Calculated properties

According to DFT (PBE), monoclinic Ge3Si5 (space group No. 6) (-1.6% [100] uniaxial strain) has a longest Ge–neighbour distance in the first coordination sphere of 2.485 angstrom and an average transverse strain of 0.291 %.
Experiment gives LuAl2 (Fd-3m) a density of 6.552 g/cm³ (X-ray density) and a = 7.742 Å (powder XRD). At the DFT (PBE) level, cubic Laves phase LuAl2 (space group Fd-3m) shows a mass per unit volume of 6.512 g/cc, a mean nearest-neighbour (NN) spacing of 2.901 angstrom, a lattice parameter along the a axis of 7.758 angstrom and a ⟨d⟩ from the Lu site to its 16 NNs of 3.252 angstrom.
According to PET-OMat-S (machine-learned potential), orthorhombic HfPtSi2 (space group No. 31) (biaxial ε∥ = +3%, (100) plane) has an energy relative to the unstrained structure of 11.05 meV atom⁻¹ and a ⟨σ∥⟩ (tension positive) of 2.140 GPa.
At the MACE-MPA-0 (machine-learned potential) level, CdZnTe2 (space group P-4m2) (-1% uniaxial strain along [100]) (remark: without LO-TO splitting) shows a top zone-centre optical mode of 155 cm^-1.
At the DFT (PBE) level, hexagonal HfSiC2 (space group No. 186) (biaxial ε∥ = +0.5%, (0001) plane) (remark: doubtful) shows a relative permittivity εr (electronic contribution, averaged over directions) of 11.59 and a mean long-wavelength refractive index of 3.404.
At the SevenNet-l3i5 (machine-learned potential) level, In3GaN3As (space group Amm2) (+3% shear strain between [001] and [100]) shows an energy relative to the unstrained structure of 2.232 meV atom⁻¹ and a σ_shear of 1.346 GPa.
According to DFT (PBEsol), HfNb3N4 (space group Pmm2) (+0.75% biaxial strain in the (010) plane) has a volume per atom of 10.7 A^3/atom.
In the lab, Hf (P63/mmc) shows a volume of 22.35 Å³/atom (diffraction). According to DFT (PBE), alpha-Hf has a volume per atom of 22.5 A^3/atom.
At the DFT (PBE) level, Al5P4As (space group I-4) (remark: doubtful: it includes the strain energy of another functional's geometry) shows a ΔHf of -0.60 eV/atom.
At the DFT-LDA level, hexagonal ZnSiN2 (space group No. 187) (remark: doubtful: the cell is unstable against strain in DFT) shows an elastic stiffness coefficient c11 of 347.1 GPa, an elastic stiffness coefficient c12 of 373.5 GPa, an elastic stiffness coefficient c13 of 3.69 GPa, an elastic stiffness coefficient c33 of 157.9 GPa and an elastic stiffness coefficient c44 of 9.57 GPa.
In the lab, unstrained AlF3 (R-3c) shows a density of 3.07 g/cm³ (288 to 298 K). In the lab, unstrained AlF3 (hexagonal, R-3c) shows a = 4.92 Å. At the DFT (PBEsol) level, α-AlF3 (space group No. 167) (biaxial ε∥ = +2%, (0001) plane) shows a lattice parameter along the a axis of 5.079 angstrom, a unit-cell parameter c of 12.46 angstrom, a mass per unit volume of 3.006 g/cc, a mean nearest-neighbour (NN) spacing of 1.812 angstrom, a shortest center-to-vertex distance in the Al coordination polyhedron of 1.812 angstrom and a longest Al–neighbour distance in the first coordination sphere of 1.812 angstrom.
According to PW91, příbramite (CuSbSe2) (space group Pnma) (-1% biaxial strain in the (010) plane) has a calculated minimum direct band gap of 0.589 eV.
According to r2SCAN meta-GGA, a 2D sheet of MoSSe has a lattice parameter along the a axis of 3.250 angstrom, a mean nearest-neighbour (NN) spacing of 2.451 angstrom, an out-of-plane distance between the outermost atoms of 3.206 angstrom, a shortest center-to-vertex distance in the S coordination polyhedron of 2.414 angstrom and a longest S–neighbour distance in the first coordination sphere of 2.414 angstrom.
Experiment gives WN (P-6m2) a volume of 10.23 Å³/atom (diffraction). According to WC, delta-WN (space group P-6m2) has a volume per atom of 10.2 A^3/atom.
According to AM05, tetragonal MoFeGa (space group No. 107) (+1.2% [001] uniaxial strain) (remark: doubtful) has a density of states N(E) averaged over approximately EF ± 0.2 eV of 0.713 states/eV per atom, an average electron speed at the Fermi level of 3.073 10⁵ m/s, an energy relative to the unstrained structure of 0.476 meV atom⁻¹ and a uniaxial stress (+ tensile, − compressive) of 1.325 GPa.
According to r2SCAN meta-GGA, monoclinic InAlAsSb (space group No. 6) (+2.25% [100] uniaxial strain) has a longest As–neighbour distance in the first coordination sphere of 2.733 angstrom.
According to DFT (PBEsol), orthorhombic In2GaAlSbAs3 (space group No. 25) (-1% [010] uniaxial strain) (remark: doubtful: the gap is so narrow that the bands may be crossed or inverted) has a calculated band gap Eg of 0.11 eV.
According to DFT (PBE), ZrMoN2 (space group P-3m1) has a density of states N(E) averaged over approximately EF ± 0.2 eV of 0.313 states/eV per atom and an average electron speed at the Fermi level of 3.618 10⁵ m/s.
According to PBE+D3(BJ), trigonal SnMoS2Se2 (space group No. 156) (biaxial ε∥ = -0.8%, (0001) plane) (remark: doubtful: the k-mesh, or the interpolation on it, may be too coarse) has an energy relative to the unstrained structure of 1.731 meV atom⁻¹ and a ⟨σ∥⟩ (tension positive) of -1.194 GPa.
At the DFT (PBEsol) level, trigonal Sc5AlN6 (space group No. 164) shows an isotropic shear modulus μ (Hill approximation) of 159.1 GPa, a modulus of elasticity (Hill average) of 384.1 GPa, an elastic stiffness coefficient c11 of 437.4 GPa, an elastic stiffness coefficient c12 of 117.8 GPa, an elastic stiffness coefficient c13 of 99.11 GPa and an elastic stiffness coefficient c33 of 459.8 GPa.
According to DFT (PBEsol), orthorhombic MgHg2ZnTe4 (space group No. 25) has a ΔHf of -0.35 eV/atom.
According to DFT (PBE), rhombohedral Sr2LaRuO6 (space group No. 148) has a ΔHf of -2.37 eV/atom.
Experiment gives LiInS2 (Pna21) a band gap of 3.56 eV (295 K, optical transmittance). According to PBE0@PBE, chalcopyrite LiInS2 (space group No. 122) has a calculated minimum direct band gap of 3.893 eV.
According to SevenNet-0 (machine-learned potential), tetragonal Cs2BaV4O12 (space group No. 123) has a bulk modulus B of 38 GPa.
Experiment gives unstrained PdSe2 (Pbca) a volume of 21.20 Å³/atom (diffraction). According to PET-MAD-S 1.6 (machine-learned potential), PdSe2 (space group Pa-3) (-0.8% biaxial strain in the (111) plane) has a volume per atom of 20.3 A^3/atom.
According to DFT (PBE), cubic Ta3Ag (space group No. 221) has a lowest q = 0 optical phonon frequency ν_opt (minus sign if imaginary) of 111.0 cm^-1.
According to PW91, trigonal TaCrN2 (space group No. 164) (lattice parameters set to TaMoN2 values) has a calculated band gap Eg of 0.00 eV.
At the LAK level, monoclinic InAl2N3 (space group No. 9) shows a calculated band gap Eg of 2.90 eV.
According to PBE+D3, Ca5OTe4 (space group I4/mmm) has a hole effective mass mh* harmonically averaged over directions of 0.318 m0.
At the r2SCAN meta-GGA level, rhombohedral TiV3O6 (space group No. 146) (biaxial ε∥ = +0.5%, (0001) plane) shows a magnetic moment of 0.15 μB/atom.
As measured, SiSe2 (Ibam) has a = 5.998 Å (structure determination, on the paper's own axes). As measured, unstrained SiSe2 (Ibam) has a density of 3.65 g/cm³. At the PBE+D3(BJ) level, orthorhombic SiSe2 (space group No. 72) (biaxial ε∥ = -1.5%, (100) plane) shows a lattice parameter along the a axis of 5.904 angstrom, a unit-cell parameter b of 9.324 angstrom, a unit-cell parameter c of 5.751 angstrom, a mass per unit volume of 3.903 g/cc, a mean nearest-neighbour (NN) spacing of 2.292 angstrom and a shortest center-to-vertex distance in the Si coordination polyhedron of 2.292 angstrom.
At the r2SCAN meta-GGA level, monoclinic In3GaP4 (space group No. 8) shows a volume per atom of 24.3 A^3/atom.